Within DFT-HSE06, spinel magnesium scandium selenide is found to have a theoretical lowest direct bandgap of 2.03 eV and a theoretical E_gap with SO coupling of 1.88 eV. As measured, it has an optical gap of 2.3 eV (a weak edge, below a stronger one near 2.8 eV, at 295 K, from a Tauc plot of absorption, on a powder).

Within DFT-HSE06, orthorhombic dicalcium germanate (Ca2GeO4) [#62] is found to have a theoretical lowest direct bandgap of 5.54 eV.

karrooite (magnesium dititanate) [#63] was studied in DFT-HSE06, where its theoretical lowest direct bandgap equals 4.53 eV. When it is measured, the band gap is 3.6 eV (298 K).

GeCl [R-3m] was studied in DFT-HSE06, where its theoretical lowest direct bandgap equals 0.97 eV, its volumetric mass density equals 2.90 g/cm³ and its formation energy with respect to competing phases equals 47 meV atom⁻¹.

Within r2SCAN0, α-beryllium monoxide is found to have a theoretical lowest direct bandgap of 11.09 eV, a volumetric mass density of 3.09 g/cm³ and a formation energy with respect to competing phases of -3024 meV atom⁻¹. Experiment gives it a band gap of 10.6 eV (wurtzite) and a density of 3 g/cm³ (fiber).

Within DFT-HSE06, Cd3BeS4 [I-42m] is found to have a theoretical lowest direct bandgap of 2.75 eV.

Within r2SCAN+U, KCaV2F9 [C2221] is found to have a theoretical lowest direct bandgap of 1.86 eV.

Within DFT-HSE06, tetragonal Ge1 Hg1 Na2 Te4 [#121] is found to have a theoretical lowest direct bandgap of 0.57 eV.